Simulation summary

DFT (LDA) gives CrGe₂S₃ in No. 71 (ε = +2.4% along [001], all other strain components zero) a net magnetic moment μ of 0.67 μB per atom. DFT-r2SCAN predicts that Ti6Co3Al7 in Pmm2 (at 15 GPa) has a net magnetic moment μ of 0.19 μB per atom. DFT-PBE gives Mn₃FeNi₄ in No. 65 a net magnetic moment μ of 2.07 μB per atom. DFT-r2SCAN gives CdCl2-type NiCl2 in R-3m (-4.5% biaxial strain in the (0001) plane, other dimensions held) a net magnetic moment μ of 0.67 μB per atom. PBE+U gives BaMn2Sb2O7 in C2 a net magnetic moment μ of 0.67 μB per atom. DFT-PBE predicts that FeCoB in No. 57 (-0.75% [001] uniaxial strain) has a net magnetic moment μ of 1.00 μB per atom. DFT-r2SCAN gives Sr2MnO3F in P4/nmm a net magnetic moment μ of 0.57 μB per atom. RPBE predicts that MnFeNi₂ in No. 47 (+2% (100) biaxial strain) has a net magnetic moment μ of 1.90 μB per atom. LDA (VWN) gives Mn₂Co₄SnSb in No. 166 (constrained to the Mn₂Co₄GeSb lattice) a net magnetic moment μ of 1.29 μB per atom. As measured, unstrained Co2MnSn0.5Sb0.5 (alloy, Fm-3m) has a saturation moment per atom of 1.315 μB (5 K, SQUID). DFT-PBE predicts that La₂ScTiO₆ in No. 6 (constrained to the La₂LuScO₆ lattice) has a net magnetic moment μ of 0.10 μB per atom. DFT-PBE gives Fe₃Ir₄In in No. 47 a net magnetic moment μ of 1.54 μB per atom. PBE+U gives Fe₂NiO₃ in No. 12 a net magnetic moment μ of 0.00 μB per atom. DFT (LDA) predicts that Fe3Ni3Se8 in C2/m has a net magnetic moment μ of 0.12 μB per atom. DFT-PBE predicts that EuSnN₂ in No. 156 has a net magnetic moment μ of 1.66 μB per atom. DFT (LDA) predicts that CrSBr in Pmmn (at 2 GPa) has a net magnetic moment μ of 1.00 μB per atom. In experiments on CrSBr (orthorhombic layered van der Waals, Pmmn) at ambient pressure, the saturation moment per atom is 0.9167 μB (single crystal, in a saturating field, magnetization). DFT-r2SCAN gives Heusler VMn2Al in Fm-3m (remark: doubtful) a net magnetic moment μ of 0.69 μB per atom. In experiments on VMn2Al (Fm-3m), the saturation moment per atom is 0.485 μB (full Heusler, 5 K, magnetisation).